DFT results

With DFT-PBEsol, we obtain for Mg2Cu (Fddd) a mean atomic volume of 17.6 Å³ per atom. As measured, it has a volume of 18.22 Å³/atom (diffraction). Calculations on ZnNiGe2O6 (#15) with PBE+U yield a mean atomic volume of 11.5 Å³ per atom.